Calculated properties

Within HISS, ZnGa2Se4 (space group No. 111) (remark: without LO-TO splitting) is found to have a top zone-centre optical mode of 284 cm-1. As measured, ZnGa2Se4 (alloy, I-42m) has a highest zone-centre phonon of 265.3 cm⁻¹ (Raman).

Within MS0, AgHg2InSe2S2 (space group No. 8) is found to have a calculated band gap of 0.0 eV.

ordered Sr2Zn0.5Mg0.5 (space group No. 123) was studied in PBEsol, where its ΔHf equals -0.1 eV atom⁻¹.

Within HSEsol, HfRuAl2 (space group F-43m) (on the lattice of TiRuAl2) is found to have a calculated band gap of 0.7 eV.